Simulation summary

Calculations on RbNa2Bi [Pmmn, #59] with HSE06 hybrid DFT yield a calculated widest DOS gap near the Fermi level E_F of 0.248 eV and a calculated HOMO-LUMO gap of 0.248 eV.
Calculations on Hg incorporated on the Al sublattice in RuAl2 [I4/mmm, #139] (on 1 of 18 sublattice sites) with HSE06 hybrid DFT yield a calculated widest DOS gap near the Fermi level E_F of 0.225 eV and a calculated HOMO-LUMO gap of 0.000 eV. In the lab, undoped RuAl2 (Fddd) shows a band gap of 0.3 eV (polycrystal, 95% dense, Arrhenius fit of resistivity above 500 K).
With DD-RSH-CAM, we obtain for wolframite-type scandium niobate a calculated widest DOS gap near the Fermi level E_F of 6.310 eV and a calculated HOMO-LUMO gap of 6.310 eV. In experiments on ScNbO4 (P2/c), the band gap is 4.8 eV (monoclinic wolframite-type, powder, UV-vis diffuse reflectance).
With HSE06 hybrid DFT, we obtain for InAl3As2Sb2 [P-4m2] a calculated widest DOS gap near the Fermi level E_F of 1.566 eV and a calculated HOMO-LUMO gap of 1.566 eV.
Calculations on Se incorporated on the I sublattice (2-fold site) in Cs2CaI4 [I4/mmm, #139] (on 1 of 20 sublattice sites) with DD-r2SCANH (remark: doubtful: the cells may be in different spin or electronic states, so their differences needn't come from the stated change) yield a calculated widest DOS gap near the Fermi level E_F of 3.308 eV and a calculated HOMO-LUMO gap of 3.308 eV.
Calculations on Ta incorporated on the vanadium sublattice in monazite-type lanthanum vanadate (on 1 of 4 sublattice sites) with DD-r2SCANH yield a calculated widest DOS gap near the Fermi level E_F of 6.166 eV and a calculated HOMO-LUMO gap of 6.166 eV. As measured, undoped LaVO4 (monoclinic monazite, P21/c) has a band gap of 3.4 eV (powder, 300 K, diffuse reflectance).
Calculations on a neutral Se vacancy in ordered Cd0.25Hg0.75Se0.75Te0.25 [R3m, #160] (32 atoms per supercell) with PBE0-1/3 yield a calculated widest DOS gap near the Fermi level E_F of 2.243 eV and a calculated HOMO-LUMO gap of 2.243 eV.
With HSE06 hybrid DFT, we obtain for a neutral Ba vacancy (site 1 of 2) in BaH2At [Cm, #8] (32 atoms per supercell) (remark: doubtful: it relaxed to a cell whose proportions differ from the given one's by over 8%) a calculated widest DOS gap near the Fermi level E_F of 4.030 eV and a calculated HOMO-LUMO gap of 0.000 eV.
With r2SCAN meta-GGA, we obtain for Cu substituting for Sn in PbSnS2 [R-3m] (25% Cu) a calculated widest DOS gap near the Fermi level E_F of 0.288 eV and a calculated HOMO-LUMO gap of 0.000 eV. Experiment gives undoped PbSnS2 (Pnma) an optical gap of 1.05 eV.
Calculations on the neutral O self-interstitial in PbPoMnO6 [P312, #149] (27 atoms per supercell) with HSE06 hybrid DFT (remark: doubtful) yield a calculated widest DOS gap near the Fermi level E_F of 1.044 eV.
With DFT (PBEsol), we obtain for ordered CsBr0.6I0.4 [C2/m, #12] a calculated widest DOS gap near the Fermi level E_F of 3.941 eV and a calculated HOMO-LUMO gap of 3.941 eV.
Calculations on CsYZnTe3 [Cmcm, #63] with HSE06 hybrid DFT yield a calculated widest DOS gap near the Fermi level E_F of 2.185 eV and a calculated HOMO-LUMO gap of 2.185 eV.
Calculations on S incorporated on the O sublattice in KScO2 [P6_3/mmc, #194] (on 1 of 16 sublattice sites) with r2SCAN meta-GGA yield a calculated widest DOS gap near the Fermi level E_F of 3.642 eV and a calculated HOMO-LUMO gap of 3.642 eV.
With SG4, we obtain for P incorporated on the O sublattice in rhombohedral Ba2BiTaO6 (on 1 of 24 sublattice sites) a calculated widest DOS gap near the Fermi level E_F of 1.569 eV and a calculated HOMO-LUMO gap of 0.000 eV. When Ba2BiTaO6 (R-3) is measured, the band gap is 3.2 eV (film, 40 nm, optical absorption).
Calculations on Tl incorporated on the In sublattice in ordered CuIn0.5Al0.5Se2 [I-42m, #121] (on 1 of 4 sublattice sites) with r2SCAN50 yield a calculated widest DOS gap near the Fermi level E_F of 3.173 eV and a calculated HOMO-LUMO gap of 3.173 eV.
Calculations on Tc incorporated on the Re sublattice in Li5ReN4 [Pmmn, #59] (on 1 of 4 sublattice sites) with HSE06 hybrid DFT yield a calculated widest DOS gap near the Fermi level E_F of 3.710 eV and a calculated HOMO-LUMO gap of 3.710 eV.